DFT results

TPSS run on intermetallic MnPtGa (No. 194) finished: magnetic moment per atom = 1.1 μ_B/atom; vs lab value: saturation moment per atom = 1.05 μB (Ni2In type, powder, magnetometry)
PBE run on BaCuF4 (Cmc21) finished: magnetic moment per atom = 0.2 μ_B/atom
LDA run on intermetallic Co3Pd (No. 123) finished: magnetic moment per atom = 1.3 μ_B/atom
r²SCAN run on L10 MnNi (P4/mmm), at 6 GPa finished: magnetic moment per atom = 0.0 μ_B/atom
LDA run on VSnSe4 (vanadium tin selenide) (No. 164), +2.25% equibiaxial strain in (0001) finished: magnetic moment per atom = 0.2 μ_B/atom
PBE run on cobalt monoaluminide (CoAl) (No. 194), lattice fixed to that of CoCu (remark: doubtful) finished: magnetic moment per atom = 0.0 μ_B/atom
HSE06 run on Nb2TiVS8 (niobium titanium vanadium sulfide) (No. 8), +1% equibiaxial strain in (001) finished: magnetic moment per atom = 0.2 μ_B/atom
r²SCAN+rVV10 run on TiVO4 (titanium vanadium oxide) (No. 65) finished: magnetic moment per atom = 0.2 μ_B/atom
PBE+U run on CoLuSi2O7 (No. 67) finished: magnetic moment per atom = 0.0 μ_B/atom
PBE run on LiPrTl2 (R-3m), -1.2% biaxial strain in the (10-10) plane finished: magnetic moment per atom = 0.0 μ_B/atom
revPBE run on intermetallic LuVIn (No. 42) finished: magnetic moment per atom = 0.0 μ_B/atom
PBEsol run on HfCoSi (F-43m), -0.75% biaxial strain in the (110) plane finished: magnetic moment per atom = 0.2 μ_B/atom
RPBE run on SrCaRu2O6 (strontium calcium ruthenium oxide) (No. 121) finished: magnetic moment per atom = 0.4 μ_B/atom
LDA run on manganese disulphide (MnS2) (No. 62) finished: magnetic moment per atom = 0.0 μ_B/atom
r²SCAN run on CuCl2, sheet, +2% biaxial strain in its plane finished: magnetic moment per atom = 0.3 μ_B/atom
PBEsol run on CuCrSnS4 (Imma), +4.5% shear strain between [100] and [001] finished: magnetic moment per atom = 0.0 μ_B/atom
WC run on FeKSSe (No. 9), +3.6% equibiaxial strain in (001) (remark: not the ground state) finished: magnetic moment per atom = 0.7 μ_B/atom
PBEsol run on NbMo2CrN4 (niobium molybdenum chromium nitride) (No. 10), [100] axis strained by +2.25%, remaining dimensions unchanged (remark: doubtful) finished: magnetic moment per atom = 0.1 μ_B/atom
r²SCAN run on W15Co (Pm-3m) finished: magnetic moment per atom = 0.1 μ_B/atom
HSEsol run on CdMnTe2 (P-3m1) finished: magnetic moment per atom = 1.2 μ_B/atom
PBE run on TaVO4 (tantalum vanadium oxide) (No. 65) finished: magnetic moment per atom = 0.3 μ_B/atom
r²SCAN run on V3C2F (No. 115), +2.4% equibiaxial strain in (001) finished: magnetic moment per atom = 0.5 μ_B/atom
PBEsol+U run on FePb2TaO6 (iron lead tantalum oxide) (No. 53) (remark: not the ground state) finished: magnetic moment per atom = 0.5 μ_B/atom
r²SCAN+rVV10 run on α-manganous sulfide (No. 225), pressurized to 12 GPa (remark: not the ground state) finished: magnetic moment per atom = 2.4 μ_B/atom
vdW-DF-cx run on Fe3Mn3HfSiGe5 (No. 3), +1.6% equibiaxial strain in (100) finished: magnetic moment per atom = 0.7 μ_B/atom
PBEsol run on intermetallic Co3PdPt2 (No. 156), lattice fixed to that of Co3PdNi2 finished: magnetic moment per atom = 1.0 μ_B/atom
PBE run on Mn3SSe2 (No. 12), +3% equibiaxial strain in (010) finished: magnetic moment per atom = 0.0 μ_B/atom
WC run on intermetallic PdNi2 (No. 71) finished: magnetic moment per atom = 0.6 μ_B/atom
HSE06 run on MnGaSr2O5F (No. 47), +1.5% [100]/[001] shear strain (remark: not the ground state) finished: magnetic moment per atom = 0.3 μ_B/atom
TPSS run on Mg2Cu3O5 (I-4m2) finished: magnetic moment per atom = 0.2 μ_B/atom
r²SCAN+rVV10 run on intermetallic Co2PtAl4 (No. 8) finished: magnetic moment per atom = 0.3 μ_B/atom
PBE run on V3Ni3As2 (vanadium nickel arsenide) (No. 5) finished: magnetic moment per atom = 0.0 μ_B/atom